* Sc2Ti2BiSb [I4mm], neutral Sc-on-Bi antisite, 30-atom cell, from the pure elements: AM05 (remark: doubtful: it includes the strain energy of another functional's geometry) formation energy 2.83 eV
* La2Rh4InSn3 [No. 115], V_Rh⁰ (site 3 of 3), supercell size: 30 atoms: PBEsol density of states within about 0.4 eV of the Fermi level 0.701 states/eV per atom
* VCoGe [No. 62]: PBEsol+DMFT largest lasting moment of a d shell in the paramagnet 0.369 μB, largest instantaneous moment of a d shell 1.953 μB, mass enhancement of the quasiparticles 1.448
* Nb2CrFe3 [No. 194], (10-10) slab, film thickness 12.5 Å: r2SCAN (remark: doubtful) work function 4.22 eV
* β-aluminium titanate, C_O (next to 3 Al and 1 Ti), on 1 of 30 sublattice sites: PBEsol net spin moment of the cell 2 μB, largest spin moment on one atom 0.956 μB
* In3SeF7, two-dimensional structure: LDA (remark: doubtful) ionization potential 7.67 eV
* Co3Ag2Cu2 [No. 160], (11-20) slab, film thickness 6.5 Å: EAM (force field) surface energy 1.47 J/m²
* Hf2TaNi [P4/mmm], (110) surface, 6.6 Å film: PBEsol work function 4.17 eV
* PdAu2Sn4 [No. 12], (110) slab, film thickness 11.7 Å: r2SCAN+D3(BJ)-ATM work function 4.37 eV
* ScTiPd2 [No. 123], Sc_Pd⁰, 32-atom host supercell, chemical potentials taken from the elemental phases: vdW-DF3-opt2 (remark: doubtful: it includes the strain energy of another functional's geometry) formation energy 1.81 eV
* eulytite (bismuth orthosilicate), Te_Bi, on 1 of 8 sublattice sites: r2SCAN+rVV10 (remark: doubtful: the result may have an error that comes from the set-up or the analysis) largest spin moment on one atom 0.215 μB
* Ti2IrGe2 [No. 128]: TASK density of states within about 0.4 eV of the Fermi level 0.597 states/eV per atom
* CsRb3Ba4As2Sb2 [No. 107]: evGW0@r2SCAN calculated band gap 1.60 eV
* Lu2S2Te [Immm], (010) surface, 5.2 Å film: r2SCAN+D3(BJ)-ATM+SOC calculated smallest direct gap 2.790 eV
* Pd4GaAl3 [R3], neutral Pd vacancy (13-fold site), 32-atom cell: r2SCAN density of states within about 0.4 eV of the Fermi level 0.278 states/eV per atom
* VPd3 [No. 194], (0001) slab, film thickness 4.4 Å: PBEsol+DMFT largest lasting moment of a d shell in the paramagnet 2.057 μB, largest instantaneous moment of a d shell 2.648 μB
* GeAsF5 [P1]: r2SCAN+rVV10 density 3.821 g/cm³, mean distance to the nearest neighbour 1.824 Å, lattice constant b 6.550 Å, lattice constant c 7.261 Å, mean distance from As to its 5 nearest neighbours 2.071 Å
* Mg4Zn3 [No. 148], Li_Mg (next to 8 Mg and 6 Zn), on 1 of 16 sublattice sites: EV93 density of states within about 0.4 eV of the Fermi level 0.297 states/eV per atom
* LiSnAs [No. 166], (10-11) slab, film thickness 14.4 Å: HSE03 (remark: doubtful: it includes the strain energy of another functional's geometry) surface energy 0.30 J/m²
* La6SiP2S3 [No. 12], V_S⁰ (site 2 of 2), 36-atom host supercell, chemical potentials taken from the elemental phases: HSE06 (remark: doubtful: it includes the strain energy of another functional's geometry) formation energy 5.02 eV
* CsAg3F6 [No. 1], Cd_Ag (site 1 of 3), on 1 of 9 sublattice sites: vdW-DF-cx (remark: doubtful) net spin moment of the cell 0.000 μB, largest spin moment on one atom 0.000 μB
* Tl2SnF2BrCl3 [C2]: LDA hole mass (harmonic mean over directions) 0.742 m_e
* NiCo3Al4 [Cmmm]: BEEF-vdW density of states within about 0.4 eV of the Fermi level 0.560 states/eV per atom
* C49 TiSi2 [Cmcm], (110) surface, 10.2 Å film: r2SCAN density of states within about 0.2 eV of the Fermi level 0.400 states/eV per atom
* Mg5IrPd4 [No. 123]: r2SCAN formation energy -0.66 eV per atom
* TaPdNiTe3 [No. 11], two-dimensional structure, layer number N = 1: rVV10 density of states within about 0.2 eV of the Fermi level 0.381 states/eV per atom
* In4PSb3 [R3m], (11-20) surface, 6.7 Å film: r2SCAN surface energy 0.47 J/m²
* NbCoAl5 [No. 123], Fe_Co, on 1 of 4 sublattice sites: r2SCAN substitution energy 0.71 eV
* Mg3RhGa2 [No. 71]: r2SCAN density of states within about 0.2 eV of the Fermi level 0.433 states/eV per atom
* rubidium bromide [No. 160]: r2SCAN+D4 volume 41.0 Å³ per atom [lab value: RbBr (Fm-3m): volume 40.65 Å³/atom (diffraction)]
* HfZr7Au8In4 [No. 38]: MACE-MPA-0 (machine-learned potential) volume 20.8 Å³ per atom
* YPt2Ge [No. 194], (10-10) slab, film thickness 15.0 Å: HSE06 (remark: doubtful) density of states within about 0.2 eV of the Fermi level 0.269 states/eV per atom